* Zr2PdAs3 (P-4m2): PBEsol volume 18 Å³ per atom
* CsB2NbO6 (R-3m): r2SCAN volume 14 Å³ per atom [observed: CsB2NbO6 (Pmn21): volume 14.58 Å³/atom (diffraction)]
* Sb2OSeS (P1): r2SCAN (remark: doubtful: the cells may differ in a second way, such as a distortion that only some of them made, so their differences needn't come from the stated change) volume 24 Å³ per atom
* Ti4RuCu3 (P4mm): r²SCAN-L volume 15 Å³ per atom
* Y4Hf3ZrBi4 (C2/m): HISS volume 26 Å³ per atom
* Ba3In2O6 (I4/mmm): BEEF-vdW volume 18 Å³ per atom [observed: volume 17.33 Å³/atom (diffraction)]
* CsK2ScP2O8 (P-3m1), -2.4% uniaxial strain along [11-20]: PET-OMAD-S (machine-learned potential) volume 15 Å³ per atom [observed: unstrained CsK2ScP2O8 (P-3m1): volume 14.72 Å³/atom (293 K, diffraction)]
* ZrIr5P (P4/mmm): r2SCAN volume 15 Å³ per atom
* Mg2TiZn6 (P6/mmm): LDA volume 15 Å³ per atom
* WRh (P4/mmm): PBEsol volume 14 Å³ per atom
* RbCoSe2 (I-4m2): OFR2 volume 24 Å³ per atom
* Au2InZn3 (P-4m2): MS2 volume 19 Å³ per atom
* Ti4RuCu (P4/mmm): PET-OMat-S (machine-learned potential) volume 15 Å³ per atom
* CaYPt2 (Amm2): PET-MAD-S 1.6 (machine-learned potential) volume 22 Å³ per atom
* Mg2CdSnS4 (R3m): r2SCAN volume 20 Å³ per atom
* SnSi2 (I41/amd), -2.25% (001) biaxial strain: PBEsol volume 24 Å³ per atom